Simulation summary

alpha-BeCl2 [Ibam]
functional: r²SCAN+rVV10
average volume per atom: 21.7 Å3/atom
expt.: volume 22.58 Å³/atom (diffraction)

MgNbVIr3Sb3 [Cm]
functional: r2SCAN
compression modulus: 162 GPa

CuAuO2 [P21/c]
functional: r²SCAN+U
formation energy per atom: -0.39 eV per atom

Y4N3 [I-43m]
functional: PBEsol
shear elastic modulus: 89 GPa
elastic modulus: 215 GPa

IrPtP3S [P21]
functional: HSE06
calculated VBM–CBM gap: 1.58 eV

Mn2TiO6 [P42/mnm]
functional: HSE06, on the structure from r²SCAN+U
high-frequency dielectric constant: 7.52

Lu4Bi3Te [Pm-3m], spin-orbit: if heavy
functional: the Boltzmann equation for a metal (on r²SCAN's electron-phonon coupling, with PBEsol's spin-orbit correction)
ρ_ph(300 K): 28.65 μΩ·cm
ρ_ph(300 K) along the best-conducting direction (r2SCAN, SOC-corrected where applicable): 28.65 μΩ·cm
resistivity along the most resistive direction divided by that along the least resistive (r²SCAN, any spin-orbit correction included): 1.00
electron MFP at room temperature (r²SCAN, incl. SOC correction if any): 10.6 nm
Drude momentum relaxation time of electrons at room temperature in r2SCAN, with any spin-orbit coupling correction included: 14.1 fs
line resistivity at 8 nm linewidth and 300 K (square cross-section, r2SCAN with any spin-orbit coupling correction): 49.1 μΩ·cm

ScNi4In [F-43m]
functional: r2SCAN
ρ_calc: 8.21 g/cc
ΔE vs. competing phases: -54 meV/atom
cohesive energy of the solid: 4.57 eV per atom
density of states at the Fermi level: 0.74 per eV per atom